DFT results

We ran r²SCAN on WO3 (space group P4/nmm) and found that its density is 6.904 g/cm³, its mean distance to the nearest neighbour is 1.817 Å, its lattice constant a is 5.300 Å and its lattice constant c is 3.970 Å. Experimentally, WO3 (P4/nmm) has a = 5.25, c = 3.915 Å (α (tetragonal), phase stable 720 to 900 C). Experimentally, WO3 (monoclinic, P21/c) has a density of 7.2 g/cm³.

When Mg2Co3Fe3C2 (space group P-4m2) is calculated with r²SCAN, the density is 6.131 g/cm³, the mean distance to the nearest neighbour is 2.073 Å, the lattice constant a is 3.839 Å, the lattice constant c is 7.664 Å and the mean distance from the Fe site to its 2 nearest neighbours is 1.921 Å.

When In3Sb2As (space group C222) is calculated with GGA-PBE, the density is 5.376 g/cm³, the mean distance to the nearest neighbour is 2.765 Å, the lattice constant a is 6.488 Å, the lattice constant b is 19.43 Å and the lattice constant c is 6.498 Å.

We ran GGA-PBEsol on β-tin nitride and found that its density is 5.934 g/cm³, its mean distance to the nearest neighbour is 2.026 Å, its lattice constant a is 8.814 Å, its lattice constant c is 3.429 Å and its mean distance from the Sn site to its 4 nearest neighbours is 2.036 Å. Measurements on Sn3N4 (γ, spinel, Fd-3m) find a density of 7.42 g/cm³.

We ran rev-vdW-DF2 on trigonal Ge$_2$Al$_2$S$_5$ (space group P-3m1) and found that its density is 3.480 g/cm³, its mean distance to the nearest neighbour is 2.519 Å, its lattice constant a is 3.625 Å, its lattice constant c is 15.07 Å and its mean distance from the S site to its first shell of neighbours is 2.581 Å.

We ran GGA-PBEsol on HfVS4 (space group R-3m) and found that its density is 5.647 g/cm³, its mean distance to the nearest neighbour is 2.507 Å, its lattice constant a is 4.145 Å, its lattice constant c is 21.20 Å and its mean distance from the S site to its first shell of neighbours is 2.710 Å.

We ran r²SCAN on BaMg2Bi2 (space group P-3m1) and found that its density is 5.869 g/cm³, its mean distance to the nearest neighbour is 3.078 Å, its lattice constant a is 4.875 Å, its lattice constant c is 8.300 Å and its mean distance from the Ba site to its 6 nearest neighbours is 3.576 Å. In the lab, BaMg2Bi2 (P-3m1) shows a density of 5.95 g/cm³ (Al2CaSi2 type, X-ray density) and a = 4.86, c = 8.22 Å (diffraction).

When hexagonal LaIr$_3$B$_2$ (space group P6/mmm) is calculated with r²SCAN, the density is 14.64 g/cm³, the lattice constant a is 5.574 Å, the lattice constant c is 3.108 Å and the mean distance from the Ir site to its 4 nearest neighbours is 2.237 Å. Experiment gives it a = 5.546, c = 3.115 Å (300 K, powder XRD).

We ran GGA-PBE on trigonal Ga$_2$AsSb (space group P3m1) and found that its density is 5.179 g/cm³, its mean distance to the nearest neighbour is 2.553 Å, its lattice constant a is 4.226 Å, its lattice constant c is 6.968 Å and its mean distance from the Ga site to its 4 nearest neighbours is 2.598 Å.

When monoclinic Pt$_2$SSe$_3$ (space group Pm) is calculated with PBE+D3(BJ), the density is 9.513 g/cm³ and the mean distance to the nearest neighbour is 2.465 Å.

When Ba2ZrTiO6 (space group Fm-3m) (+0.8% biaxial strain in the (110) plane) is calculated with GGA-PBEsol, the density is 6.197 g/cm³, the mean distance to the nearest neighbour is 2.172 Å, the shortest distance from O to its first shell of neighbours is 1.980 Å, the longest distance from O to its first shell of neighbours is 2.110 Å and the strain normal to the (110) plane is -0.525 %.

When monoclinic NbTi$_3$O$_8$ (space group C2/m) is calculated with GGA-PBEsol, the density is 4.709 g/cm³, the mean distance to the nearest neighbour is 1.967 Å, the lattice constant a is 9.312 Å, the lattice constant b is 5.929 Å, the lattice constant c is 4.656 Å and the β of the conventional cell is 90.43 °.

We ran r²SCAN on Ga4NAs2Sb (space group Pmm2) and found that its density is 5.638 g/cm³, its mean distance to the nearest neighbour is 2.337 Å, its lattice constant a is 3.894 Å, its lattice constant b is 3.912 Å, its lattice constant c is 10.91 Å and its mean distance from the Ga site to its first shell of neighbours is 2.357 Å.

We ran GGA-PBEsol on FePd (space group Pm-3m) (remark: not the ground state) and found that its density is 9.971 g/cm³, its mean distance to the nearest neighbour is 2.599 Å, its lattice constant a is 3.001 Å and its shortest distance from Pd to another atom is 2.599 Å.

When TlI-type silver chloride is calculated with r²SCAN, the density is 5.829 g/cm³, the mean distance to the nearest neighbour is 2.733 Å, the lattice constant a is 3.726 Å, the lattice constant b is 11.11 Å, the lattice constant c is 3.944 Å and the shortest distance from Ag to another atom is 2.733 Å. As measured, AgCl (Fm-3m) has a density of 5.56 g/cm³ (single crystal, 293 K).

When cubic silica (SiO$_2$) (space group P2$_1$3) (uniaxially strained by +1.2% along [110]) is calculated with GGA-PBEsol, the density is 2.123 g/cm³, the mean distance to the nearest neighbour is 1.615 Å, the shortest distance from O to its first shell of neighbours is 1.610 Å, the longest distance from O to its first shell of neighbours is 1.620 Å and the mean transverse strain is 0.279 %. When unstrained SiO2 (amorphous, fused quartz glass) is measured, the density is 2.2 g/cm³ (293 K).

When stannite Cu$_2$HgSnS$_4$ is calculated with GGA-PBE, the density is 5.417 g/cm³, the mean distance to the nearest neighbour is 2.381 Å, the lattice constant a is 5.644 Å, the lattice constant c is 11.06 Å and the mean distance from the Hg site to its 4 nearest neighbours is 2.600 Å. In the lab, it shows a density of 5.66 g/cm³ (tetragonal, from X-ray cell) and a = 5.58 Å (tetragonal).

When orthorhombic PNbO$_4$ (space group Cmmm) is calculated with GGA-PBEsol, the density is 5.530 g/cm³, the mean distance to the nearest neighbour is 1.761 Å, the lattice constant a is 6.504 Å, the lattice constant b is 6.532 Å, the lattice constant c is 2.656 Å and the mean distance from the P site to its 6 nearest neighbours is 1.723 Å.

We ran GGA-PBE on trigonal Cd$_2$HgS$_3$ (space group P3m1) and found that its density is 5.495 g/cm³, its mean distance to the nearest neighbour is 2.569 Å, its lattice constant a is 4.206 Å, its lattice constant c is 10.29 Å and its mean distance from the S site to its 4 nearest neighbours is 2.575 Å.

We ran r²SCAN on rhombohedral TiNbC$_2$ (space group R-3m) and found that its density is 6.373 g/cm³, its mean distance to the nearest neighbour is 2.200 Å, its lattice constant a is 3.122 Å, its lattice constant c is 30.51 Å and its mean distance from the Ti site to its 6 nearest neighbours is 2.190 Å.

When rhombohedral rubidium hexafluoroantimonate (RbSbF$_6$) (space group R-3) is calculated with GGA-PBEsol, the density is 4.044 g/cm³, the mean distance to the nearest neighbour is 2.041 Å, the lattice constant a is 7.684 Å and the mean distance from the Rb site to its 12 nearest neighbours is 3.053 Å. In experiments on RbSbF6 (R-3), a = 7.67 Å (single crystal, single-crystal X-ray diffraction).

When Y3Sc2GaN6 (space group Cm) is calculated with GGA-PBEsol, the density is 5.634 g/cm³, the mean distance to the nearest neighbour is 2.233 Å, the lattice constant a is 16.80 Å, the lattice constant b is 3.262 Å, the lattice constant c is 5.782 Å and the β of the conventional cell is 108.3 °.

When tetragonal ZrSiN$_2$ (space group P4/mmm) is calculated with GGA-PBEsol, the density is 5.499 g/cm³, the mean distance to the nearest neighbour is 2.223 Å, the lattice constant a is 3.144 Å, the lattice constant c is 4.500 Å and the mean distance from the Si site to its 6 nearest neighbours is 2.232 Å.

We ran rVV10 on orthorhombic TiCrO$_2$Br$_2$ (space group Pmm2) and found that its density is 4.399 g/cm³, its mean distance to the nearest neighbour is 2.182 Å, its lattice constant a is 3.409 Å, its lattice constant b is 3.878 Å, its lattice constant c is 8.330 Å and its mean distance from the Br site to its 2 nearest neighbours is 2.549 Å.

We ran GGA-PBE on hexagonal SiGe$_3$ (space group P6$_3$mc) and found that its density is 4.477 g/cm³, its mean distance to the nearest neighbour is 2.448 Å, its lattice constant a is 4.002 Å, its lattice constant c is 13.15 Å and its mean distance from the Si site to its 4 nearest neighbours is 2.442 Å.

When orthorhombic CrSn$_2$ (space group Fddd) is calculated with GGA-PBE (remark: not the ground state), the density is 8.065 g/cm³, the mean distance to the nearest neighbour is 2.777 Å, the lattice constant a is 5.443 Å, the lattice constant b is 9.510 Å, the lattice constant c is 18.42 Å and the mean distance from the Cr site to its 10 nearest neighbours is 2.798 Å. Experiment gives it a = 5.424, b = 9.428, c = 18.47 Å (diffraction, on the paper's own axes).

We ran GGA-PBEsol on tetragonal GeInSbSe$_4$ (space group I-4m2) and found that its density is 5.978 g/cm³, its mean distance to the nearest neighbour is 2.700 Å, its lattice constant a is 5.643 Å, its lattice constant c is 10.91 Å and its mean distance from the In site to its 6 nearest neighbours is 2.782 Å.

When monoclinic SnGePb$_3$ (space group Cm) is calculated with r²SCAN, the density is 7.371 g/cm³, the mean distance to the nearest neighbour is 2.822 Å, the lattice constant a is 8.104 Å, the lattice constant b is 4.669 Å, the lattice constant c is 19.54 Å and the β of the conventional cell is 97.74 °.

When cubic LiMn$_2$Te$_4$ (space group Fd-3m) is calculated with GGA-PBE, the density is 5.552 g/cm³, the mean distance to the nearest neighbour is 2.703 Å, the lattice constant a is 11.45 Å and the mean distance from the Te site to its 4 nearest neighbours is 2.732 Å.

We ran GGA-PBEsol on cubic HfZr$_3$S$_8$ (space group P-43m) and found that its density is 4.921 g/cm³, its mean distance to the nearest neighbour is 2.520 Å, its lattice constant a is 6.207 Å and its mean distance from the S site to its first shell of neighbours is 2.913 Å.

When ScTaNi2Ga2 (space group #26) is calculated with r²SCAN, the density is 9.020 g/cm³, the mean distance to the nearest neighbour is 2.494 Å, the lattice constant a is 4.119 Å, the lattice constant b is 7.109 Å, the lattice constant c is 6.071 Å and the mean distance from the Ni site to its first shell of neighbours is 2.707 Å.

When InVP2Cl2 (space group P-6m2) is calculated with PBE+D3(BJ), the density is 3.832 g/cm³, the mean distance to the nearest neighbour is 2.551 Å, the lattice constant a is 3.623 Å, the lattice constant c is 11.39 Å and the mean distance from the Cl site to its 3 nearest neighbours is 2.800 Å.